Computed values

Compound  Space group  System  measured  Functional  Remark  Result
AgI2Cl  Cm  -  -  r2SCAN+rVV10  -  heat of formation -0.2 eV atom⁻¹
Cr3CN  Cmcm  -  -  r²SCAN  -  maximum atomic magnetic moment μ_max 1.59 μB; magnetization 0.00 T; Fermi-level spin polarization magnitude 0.0 %
TaPd2  Immm  -  volume 15.36 Å³/atom (diffraction)  GGA-PBE  -  average volume per atom 16 Å^3/atom
K2Ni(SeO3)2  R-3m  -  -  r²SCAN  -  magnetic moment 0.0 Bohr magnetons per atom
Fe7Pt  Im-3m  -  -  r²SCAN  -  crystal density 9.84 g/cm³; decomposition energy (negative if stable) 0 meV atom⁻¹; E_coh 4.91 eV atom⁻¹; DOS at EF 0.33 per eV per atom
Y4CAsS2  I4/mmm  -  -  r²SCAN  -  rigidity modulus 70 GPa; E 168 GPa
NaY2CuSn2  P3m1  -  -  GGA-PBEsol  -  crystal density 6.03 g/cm³; DOS at EF 0.18 per eV per atom
Mn2Fe3Co4B2  Cmmm  -  -  GGA-PBE  -  maximum atomic magnetic moment μ_max 2.82 μB; magnetization 1.91 T; Fermi-level spin polarization magnitude 22 %; energetic preference for ferromagnetism over the lowest-lying alternative ordering 70 meV per magnetic atom
thallium indium disulfide  Cm  -  TlInS2 (layered, C2/c): band gap 2.28 eV (fundamental absorption edge)  HSE06 with spin-orbit coupling  -  computed bandgap energy 2.5 eV
GdMgAgZn  F-43m  -  -  GGA-PBE  -  compression modulus 59 GPa
LiTaPt2  C2/m  -  -  r²SCAN  -  average volume per atom 15 Å^3/atom
MnFe2IrO8  Imm2  -  -  r²SCAN  the magnetic order is undecided  magnetic moment 0.2 Bohr magnetons per atom
Mn2FeVO6  R3  -  -  r2SCAN+U  -  average volume per atom 11 Å^3/atom
Ba3LaFeO5  R3m  -  -  r2SCAN+U  -  heat of formation -2.7 eV atom⁻¹
ZrNi4Sn  F-43m  -  -  r²SCAN  -  average volume per atom 14 Å^3/atom
ScTiCrB6  Pmma  -  -  GGA-PBE  -  maximum atomic magnetic moment μ_max 0.84 μB; magnetization 0.00 T; Fermi-level spin polarization magnitude 0.0 %; energetic preference for ferromagnetism over the lowest-lying alternative ordering -3 meV per magnetic atom
Th3O4NH  P3m1  -  -  r²SCAN  -  rigidity modulus 85 GPa; E 221 GPa
NaScGe2O6  C2/c  -  -  r²SCAN  -  computed smallest direct gap 4.54 eV
MgCrO2  C2/m  -  -  r2SCAN+U  -  maximum atomic magnetic moment μ_max 3.00 μB; magnetization 0.00 T; energetic preference for ferromagnetism over the lowest-lying alternative ordering -164 meV per magnetic atom
monoclinic copper(II) fluoride  -  -  volume 11.45 Å³/atom (diffraction)  r2SCAN+D4  -  average volume per atom 11 Å^3/atom
Rh2Au6Ga3  Immm  spin-restricted  -  r²SCAN  -  rigidity modulus 38 GPa; E 105 GPa
Li2CoTcO4  C2  element: Tc  -  PBEsol+U+V (U and V by linear response)  -  PBEsol+U+V max. site moment 2.56 μB
CsGa27Ge25Te26  P1  no spin  -  r2SCAN+rVV10  -  heat of formation -0.3 eV atom⁻¹
Rb2CrTiCl6  C2/m  -  -  r2SCAN+U+rVV10  -  heat of formation -1.9 eV atom⁻¹